Computed values

Compound & Symmetry & Case & Theory & Remark & Result & observed \\
\hline
CuBr-V & - & under an applied pressure of 6 GPa & DFT-PBEsol & - & lattice parameter a 6.602 Å; calculated density 6.624 g/cm³; mean nearest-neighbour distance 2.365 Å; shortest Br–X distance (X in the first shell) 2.365 Å; largest Br–ligand distance in the first coordination shell 2.567 Å; relative volume change -7.499 % & CuBr (sphalerite, F-43m) at ambient pressure: density 5.06 g/cm³ \\
Ge4SSeTe2 & Pm & -1.6% biaxial strain in the (001) plane & optB88-vdW & - & average volume per atom 26.5 Å3/atom & - \\
orthorhombic Fe$_2$GaO$_4$ & #74 & - & PBE+U & - & largest atomic spin magnetic moment 4.210 μB & - \\
trigonal ordered In$_{0.5}$Ga$_{0.5}$P & #156 & +3.6% shear deformation between [1$\bar{1}$00] and [11$\bar{2}$0] & PBE0@PBE & - & computed smallest valence-to-conduction band gap at the same k-point 2.007 eV & unstrained In0.5Ga0.5P (alloy, F-43m): band gap 1.9 eV (295 K) \\
MoCo & R-3m & -0.75% biaxial strain in the (0001) plane & DFT-PBE & - & average volume per atom 13.2 Å3/atom & - \\
hcp Fe & P63/mmc & +0.5% biaxial strain in the (0001) plane & PET-MAD-S 1.6 (machine-learned potential) & - & lowest optical-branch frequency at the BZ center (negative for an imaginary mode) 246.3 cm⁻¹ & - \\
monoclinic InGa$_5$P$_6$ & #8 & - & DFT-PBE & - & lowest optical-branch frequency at the BZ center (negative for an imaginary mode) 58.32 cm⁻¹ & - \\
trigonal TiNb$_2$S$_4$Se$_2$ & #164 & - & optB88-vdW & doubtful: it includes the strain energy of another functional's geometry & enthalpy of formation -1.19 eV/atom & - \\
orthorhombic CoCdB$_2$ & #38 & - & DFT (LDA) & - & DOS within ~0.2 eV of E$_F$ 0.554 states/eV per atom; average v$_F$ 2.987 10⁵ m/s & - \\
trigonal W$_2$MoReS$_8$ & #156 & (11$\bar{2}$0) biaxial strain, ε = +1.6% & GFN1-xTB (tight binding) & doubtful: it relaxed to a cell whose proportions differ from the given one's by over 8% & computed E$_g$ 0.00 eV & - \\
Ge3SSeTe & P3m1 & - & B3LYP & - & computed smallest valence-to-conduction band gap at the same k-point 1.613 eV & - \\
monoclinic Cu$_4$In$_3$AlO$_8$ & #12 & (001) biaxial strain, ε = -1.5% & SevenNet-l3i5 (machine-learned potential) & - & E$_{strained}$ − E$_{unstrained}$ 4.406 meV atom⁻¹; average in-plane stress (σ$_{xx}$ + σ$_{yy}$)/2 (tensile > 0) -3.558 GPa & - \\
cubic Ta$_3$Mg & #223 & - & PET-OMAD-S (machine-learned potential) & - & lowest optical-branch frequency at the BZ center (negative for an imaginary mode) 78.05 cm⁻¹ & - \\
cubic Na$_3$CuCl$_4$ & #215 & - & DFT-PBE & - & static dielectric constant ε$_0$ 4.6 & - \\
trigonal Ti$_8$Al$_4$CN$_3$ & #164 & (10$\bar{1}$0) biaxial strain, ε = +0.75% & DFT-PBE & - & DOS within ~0.4 eV of E$_F$ 0.458 states/eV per atom; E$_{strained}$ − E$_{unstrained}$ 1.520 meV atom⁻¹; average in-plane stress (σ$_{xx}$ + σ$_{yy}$)/2 (tensile > 0) 2.461 GPa & - \\
defect chalcopyrite CdIn$_2$Te$_4$ & - & ε_[001] = +1.6%, uniaxial & DFT (LDA) & - & average volume per atom 33.0 Å3/atom & unstrained CdIn2Te4 (I-4): volume 34.10 Å³/atom (diffraction) \\
orthorhombic CrNbO$_4$ & #65 & ↑↓↑↓ spin stacking of (110) planes & PBEsol+U & doubtful: it includes the strain energy of another functional's geometry & energy difference ΔE relative to the ferromagnetically initialised solution -10.92 meV per Cr atom & - \\
orthorhombic TaNi$_3$ & #59 & - & DFT-PBEsol & - & lattice parameter a 4.193 Å; unit-cell edge length b 5.046 Å; lattice parameter c 4.493 Å; calculated density 12.47 g/cm³; mean nearest-neighbour distance 2.498 Å & a = 4.25, b = 5.114, c = 4.542 Å (diffraction, on the paper's own axes) \\
rhombohedral Hf$_2$ZrGeO$_8$ & #160 & - & BLYP & - & computed smallest valence-to-conduction band gap at the same k-point 2.296 eV & - \\
PtPdSe2S2 & P21 & - & rev-vdW-DF2 & without LO-TO splitting & highest-frequency Γ mode without LO–TO splitting 361 cm⁻¹ & - \\
orthorhombic WPt & #51 & (100) biaxial strain, ε = -3% & DFT-r2SCAN & - & largest Pt–ligand distance in the first coordination shell 2.776 Å; out-of-plane strain normal to (100) 1.746 % & - \\
triclinic Cs$_4$H$_4$Se$_3$SO$_{16}$ & #1 & - & HSE06@PBE & - & computed E$_g$ 5.76 eV & - \\
rhombohedral Li$_2$SbBiO$_6$ & #146 & - & DFT-PBE & doubtful: it includes the strain energy of another functional's geometry & enthalpy of formation -1.44 eV/atom & - \\
monoclinic Ti$_2$PtNiSi$_4$ & #6 & (010) biaxial strain, ε = +0.5% & PET-OMat-S (machine-learned potential) & - & average volume per atom 14.6 Å3/atom & - \\
orthorhombic CdInAlO$_4$ & #74 & - & DFT-PBE & - & enthalpy of formation -1.89 eV/atom & - \\
monoclinic HfMoO$_5$ & #6 & - & DFT-PBE & - & computed E$_g$ 0.61 eV & - \\
CuAl2-type CrSb$_2$ & #140 & ↑↓↑↓ spin stacking of (110) planes & DFT-PBE & - & calculated density 7.985 g/cm³; mean nearest-neighbour distance 2.849 Å & CrSb2 (loellingite, Pnnm): density 7.24 g/cm³ \\
hawleyite (CdS) & - & - & HSE03 & - & computed smallest valence-to-conduction band gap at the same k-point 1.933 eV & band gap 2.4 eV (sphalerite) \\
α-MoB2 & P6/mmm & - & DFT-PBEsol & - & enthalpy of formation -0.34 eV/atom & formation enthalpy -96.2 kJ/mol (hexagonal, 298 K) \\
WTe$_2$ & - & two-dimensional (2D) nanosheet, +1.6% in-plane uniaxial strain perpendicular to the shortest lattice vector, other dimensions fixed & r²SCAN+rVV10 & - & computed smallest valence-to-conduction band gap at the same k-point 1.077 eV & - \\
Al2ScN3 & P3m1 & - & HSE03 & - & computed E$_g$ 4.04 eV & - \\
Zn2SSe & P3m1 & +3% biaxial strain in the (0001) plane & DFT-PBEsol & - & average volume per atom 21.7 Å3/atom & - \\